DFT results

| Formula | Symmetry | measured | Method | Remark | Formation energy per atom [eV atom⁻¹] |
|---|---|---|---|---|---|
| diplatinum silicide | Fm-3m | Pt2Si (I4/mmm): formation enthalpy -213.4 kJ/mol, or -0.73719 eV/atom | PBEsol | - | -0.74 |
| SnSc2Te4 | R-3m | - | LDA | - | -0.92 |
| ordered AlP0.25As0.5Sb0.25 | Pmm2 | - | LDA | doubtful: it includes the strain energy of another functional's geometry | -0.40 |
| Sr2BiTaO6 | I4/m | - | PBE | - | -2.49 |
| Sr2NbSnO6 | P4/mmm | - | PW91 | doubtful: it includes the strain energy of another functional's geometry | -2.58 |
| Ge2ScSb3Se8 | C222 | - | MACE-MPA-0 (machine-learned potential) | - | -0.40 |
| MgMnBi2 | P4/nmm | - | MACE-MPA-0 (machine-learned potential) | doubtful: it relaxed to a cell whose proportions differ from the given one's by over 8% | 0.10 |
| BaAl2ZrO6 | I-42m | - | revTPSS | - | -2.99 |
| FeNi | R-3m | - | PET-OMat-S (machine-learned potential) | - | -0.01 |
| ordered W0.25Mo0.75S2 | P-6m2 | - | PBE+D3(BJ) | - | -1.01 |
| NbTiSiGe | Pmmm | - | r2SCAN | doubtful: it includes the strain energy of another functional's geometry | -0.41 |
| chromium monophosphide | P6_3/mmc | CrP (Pnma): formation enthalpy -124 kJ/mol, or -0.643 eV per atom (give or take 0.044, at 298 K, by chemical transport) | PBE | doubtful | -0.09 |
| post-perovskite magnesium metagermanate | Cmcm | MgGeO3 (phase not stated): formation enthalpy -1208.3 kJ/mol (298 K) | PBE+D3(BJ) | doubtful: it includes the strain energy of another functional's geometry | -2.11 |
| Ca2RuNbO6 | I4/m | - | PBE | - | -2.39 |
| SnGeCO | P3m1 | - | r2SCAN+rVV10 | - | 0.12 |
| Mg3S2Se | I-4m2 | - | PBEsol | - | -1.35 |
| MoZrN2 | P-6m2 | - | PET-OMAD-S (machine-learned potential) | - | -1.12 |
| HfWO5 | Pmn21 | - | r2SCAN | doubtful: it includes the strain energy of another functional's geometry | -2.84 |
| Ga4As2NSb | Pm | - | PET-OMat-S (machine-learned potential) | - | -0.13 |
| MoSeTe | P-6m2 | - | PBE | doubtful: it includes the strain energy of another functional's geometry | -0.45 |
| WPBr | P-6m2 | - | LDA | - | -0.05 |
| ReSTe | P-6m2 | - | r2SCAN | doubtful: it includes the strain energy of another functional's geometry | 0.00 |
| Pd3Co3Si2 | Pmmm | - | PBEsol | - | -0.27 |
| MnZrSiO5 | P-1 | - | PBE+U | - | -3.19 |